Formula & Space group & System & Functional & Remark & Result & experiment \\
\hline
TiWO$_{5}$ & I4mm, No. 107 & - & LDA & doubtful & electron effective mass 0.35 electron masses & - \\
TaWCr$_{2}$P$_{4}$ & Amm2, No. 38 & at 3 GPa & r2SCAN & - & volume 13.5 Å³ per atom & - \\
Ga$_{2}$AlPAs$_{2}$ & Pm, No. 6 & -2% isotropic strain within the (001) plane & SevenNet-0 (machine-learned potential) & - & energy relative to the unstrained cell 7.181 meV/atom; mean in-plane stress, positive in tension -2.582 GPa & - \\
CsMnCl3 & R3m & - & PW91 & - & magnetic moment 0.33 μB per atom & - \\
RhNiAl$_{2}$ & P4/mmm, No. 123 & [001] axis strained uniaxially by -1.2% & PBE & - & mean transverse strain 0.492 % & - \\
In2NP & Pmc21 & - & PBE & - & bulk modulus 82 GPa & - \\
GaAlP$_{2}$ & R3m, No. 160 & - & GFN1-xTB (tight binding) & - & lowest optical phonon at the zone centre (negative if imaginary) 82.43 cm⁻¹ & - \\
MnNbP2 & P-3m1 & at 3 GPa & PBE & - & magnetic moment 0.47 μB per atom & - \\
Pb$_{2}$GeSn & P$\bar{4}$m2, No. 115 & - & LDA & - & formation energy 0.23 eV per atom & - \\
Sr$_{3}$Nb$_{2}$SnO$_{9}$ & P$\bar{3}$m1, No. 164 & - & WC & - & volume 13.3 Å³ per atom & - \\
MgZnO$_{2}$ & Pm, No. 6 & +1% isotropic strain within the (010) plane & PBE & - & electron effective mass 0.26 electron masses & - \\
K4PbTe3 & I4/mcm & on the lattice of Tl4PbTe3 & r2SCAN & - & calculated smallest direct gap 1.129 eV & - \\
MgCd$_{3}$Zn$_{3}$Se$_{7}$ & R3m, No. 160 & - & PET-OMAD-S (machine-learned potential) & - & formation energy -0.68 eV per atom & - \\
Pb$_{2}$SeS & P$\bar{4}$m2, No. 115 & - & MACE-MPA-0 (machine-learned potential) & without LO-TO splitting & highest zone-center phonon 195 cm⁻¹ & - \\
CsCl-type PdLi & - & - & PBEsol & - & volume 12.9 Å³ per atom & volume = 13.19 Å³/atom (diffraction) \\
Ruddlesden-Popper Sr$_{2}$SnO$_{4}$ & I4/mmm, No. 139 & +1% isotropic strain within the (001) plane & CHGNet 0.3.0 (machine-learned potential) & - & volume 15.6 Å³ per atom & - \\
CuCl$_{2}$ & - & free-standing 2D crystal, in-plane strain: +1%, biaxial & r2SCAN & - & magnetic moment 0.00 μB per atom & - \\
YSc$_{4}$GaN$_{6}$ & Cm, No. 8 & +1% isotropic strain within the (100) plane & r2SCAN & - & hole mass (harmonic mean over directions) 0.425 m_e; energy relative to the unstrained cell 2.909 meV/atom; mean in-plane stress, positive in tension 4.212 GPa & - \\
Ni$_{2}$TiO$_{4}$ & Fd$\bar{3}$m, No. 227 & - & WC & - & hole mass (harmonic mean over directions) 1.632 m_e; largest spin moment on one atom 1.511 μB & - \\
ZnTe & P6422 & - & PBE & - & lattice constant a 4.346 Å; lattice constant c 9.767 Å; density 6.016 g/cm³; mean distance to the nearest neighbour 2.715 Å & ZnTe (cubic, F-43m): density = 5.636 g/cm³ (single crystal, 298 K) \\
TiGeSi & Fdd2, No. 43 & -0.8% isotropic strain within the (001) plane & r2SCAN & - & calculated band gap 0.00 eV & - \\
Ge$_{2}$SeTe & P4/mmm, No. 123 & - & AM05 & - & lowest optical phonon at the zone centre (negative if imaginary) -105.3 cm⁻¹ & - \\
HfZr$_{3}$N$_{4}$ & Cmmm, No. 65 & shear strain of +2.25% between the [100] and [001] directions & optB88-vdW & - & calculated band gap 0.00 eV & - \\
ZrTi$_{6}$N$_{7}$ & C2/m, No. 12 & +1.5% equibiaxial strain in (001), other strain components zero & PBE & - & density of states within about 0.4 eV of the Fermi level 0.423 states/eV per atom & - \\